Computed values

When unstrained PuO (Fm-3m) is measured, the density is 13.95 g/cm³. We ran DFT-PBEsol on PuO (#166) (uniaxially strained by +1.6% along [1-100]) and found that its lattice parameter c is 8.499 Å, its theoretical density is 15.24 g/cm3, its average nearest-neighbor distance is 2.417 Å, its shortest O nearest-neighbour distance is 2.417 Å, its first-shell O bond distance (max.) is 2.427 Å and its avg. transverse strain εT is -0.469 %.
When BaCaCd2Bi4 (Imma) is calculated with DFT-PBEsol (remark: doubtful), the lattice parameter c is 22.13 Å.
As measured, unstrained PbO (P4/nmm) has c = 5.023 Å (300 K, diffraction). As measured, unstrained PbO (red, tetragonal (litharge), P4/nmm) has a density of 9.35 g/cm³ (303 K, X-ray). We ran r2SCAN+rVV10 on alpha-PbO (P4/nmm) (+1% uniaxial strain along [100]) and found that its lattice parameter c is 5.011 Å, its theoretical density is 9.346 g/cm3, its average nearest-neighbor distance is 2.309 Å, its shortest Pb nearest-neighbour distance is 2.309 Å, its first-shell Pb bond distance (max.) is 2.321 Å and its avg. transverse strain εT is -0.495 %.
When BaMgCu2P2 (#164) (under biaxial strain of +1.5% in the (10-10) plane) is calculated with DFT-r2SCAN, the lattice parameter c is 7.944 Å, the theoretical density is 5.093 g/cm3, the average nearest-neighbor distance is 2.572 Å, the shortest Cu nearest-neighbour distance is 2.352 Å, the first-shell Cu bond distance (max.) is 2.375 Å and the relative change in the (10-10) interplanar spacing is -0.991 %.